{"formula": "VMoN2", "sg": "R-3m, No. 166", "xc": "MACE-MPA-0 (machine-learned potential)", "incompressibility [GPa]": 253}
{"formula": "Ti3Nb2CN4", "sg": "R3m", "xc": "PET-OMAD-S (machine-learned potential)", "incompressibility [GPa]": 272}
{"formula": "NbC", "sg": "Fm-3m", "case": "on the lattice of VC", "observed": "unstrained NbC (NaCl type, Fm-3m): bulk modulus 311 GPa", "xc": "r²SCAN", "incompressibility [GPa]": 735}
{"formula": "InGa2PBi2", "sg": "I-4m2, No. 119", "xc": "LDA", "incompressibility [GPa]": 52}
{"formula": "CoMg3O4", "sg": "Pm, No. 6", "xc": "rigid-ion Morse (force field)", "incompressibility [GPa]": 117}
{"formula": "TlAlPAs", "sg": "P3m1, No. 156", "case": "on the lattice of InAlPAs", "xc": "PET-MAD-S 1.6+D3(BJ) (machine-learned potential)", "incompressibility [GPa]": 75}
{"formula": "La3TiAl2O9", "sg": "Cmmm, No. 65", "xc": "MACE-MPA-0 (machine-learned potential)", "incompressibility [GPa]": 196}
{"formula": "Ba2RuTiO6", "sg": "P4/mmm, No. 123", "xc": "SevenNet-l3i5 (machine-learned potential)", "incompressibility [GPa]": 156}
{"formula": "ordered GeS0.5Se0.5", "sg": "R-3m, No. 166", "xc": "PET-OMat-S (machine-learned potential)", "incompressibility [GPa]": 58}
{"formula": "CdZn5S4Se2", "sg": "P3m1, No. 156", "xc": "PBE", "incompressibility [GPa]": 62}
{"formula": "ordered InP0.4As0.6", "sg": "Imm2, No. 44", "xc": "GFN1-xTB (tight binding)", "incompressibility [GPa]": 58}
{"formula": "GaCu2InO4", "sg": "P-3m1", "xc": "MACE-MPA-0 (machine-learned potential)", "incompressibility [GPa]": 129}
{"formula": "TaC", "sg": "P63/mmc", "case": "started as NiAs type", "observed": "TaC (Fm-3m): bulk modulus 330 GPa (298 K, isothermal)", "xc": "SevenNet-0 (machine-learned potential)", "incompressibility [GPa]": 269}
{"formula": "ScIn2N3", "sg": "P3m1", "xc": "PBEsol", "incompressibility [GPa]": 139}
{"formula": "In4TeSeS2", "sg": "P3m1", "xc": "MACE-MPA-0+D3(BJ) (machine-learned potential)", "incompressibility [GPa]": 30}
{"formula": "PrSc3B4O12", "sg": "R32, No. 155", "xc": "MACE-MPA-0+D3(BJ) (machine-learned potential)", "incompressibility [GPa]": 144}
{"formula": "Li2AgAl", "sg": "Fm-3m, No. 225", "case": "on the lattice of Li2AgSn", "xc": "LDA", "incompressibility [GPa]": 33}
{"formula": "Mo2Pt", "sg": "R32, No. 155", "xc": "MACE-MPA-0 (machine-learned potential)", "incompressibility [GPa]": 251}
{"formula": "CdPb2Te3", "sg": "C2, No. 5", "xc": "PET-OMat-S (machine-learned potential)", "incompressibility [GPa]": 27}
{"formula": "Cs2AgScCl6", "sg": "P4/mmm, No. 123", "xc": "PBEsol", "incompressibility [GPa]": 23}
{"formula": "niobium metal", "observed": "bulk modulus 171 GPa (isothermal, diamond anvil cell XRD)", "xc": "AM05", "incompressibility [GPa]": 189}
{"formula": "Pb2Mg3As2O2", "sg": "I4/mmm, No. 139", "xc": "WC", "incompressibility [GPa]": 67}
{"formula": "CdZnW2O8", "sg": "P2, No. 3", "xc": "PET-MAD-S 1.6 (machine-learned potential)", "incompressibility [GPa]": 133}
{"formula": "Cd2HgS3", "sg": "P3m1", "xc": "PET-MAD-S 1.6 (machine-learned potential)", "incompressibility [GPa]": 58}
{"formula": "tantalum phosphide", "sg": "I41md, No. 109", "observed": "bulk modulus 225 GPa (synchrotron XRD in a diamond anvil cell)", "xc": "PET-MAD-S 1.6+D3(BJ) (machine-learned potential)", "incompressibility [GPa]": 181}
{"formula": "ZnSn2CuO4", "sg": "P4mm, No. 99", "xc": "SevenNet-l3i5 (machine-learned potential)", "incompressibility [GPa]": 77}
{"formula": "Ba2ZrSnO6", "sg": "P4/mmm, No. 123", "xc": "rigid-ion Morse (force field)", "incompressibility [GPa]": 166}
{"formula": "cubic perovskite lead hafnate", "case": "at 5 GPa", "observed": "PbHfO3 (orthorhombic perovskite, Pbam) at ambient pressure: bulk modulus 142 GPa", "xc": "SevenNet-l3i5 (machine-learned potential)", "incompressibility [GPa]": 187}
{"formula": "cadmium(II) sulfide", "sg": "P63mc, No. 186", "case": "on the lattice of CdSe", "observed": "unstrained CdS (P63mc): bulk modulus 64.3 GPa", "xc": "PBEsol", "incompressibility [GPa]": 32}
{"formula": "PZT 50/50", "sg": "P4/mmm, No. 123", "observed": "PbZr0.5Ti0.5O3 (alloy): bulk modulus 76 GPa (ceramic, sample possibly porous)", "xc": "PBE", "incompressibility [GPa]": 164}
{"formula": "B6AlP7", "sg": "R3m, No. 160", "xc": "PET-MAD-S 1.6 (machine-learned potential)", "incompressibility [GPa]": 150}
{"formula": "Na2NiO2", "sg": "I4/mmm", "xc": "MACE-MPA-0 (machine-learned potential)", "remark": "not the ground state", "incompressibility [GPa]": 41}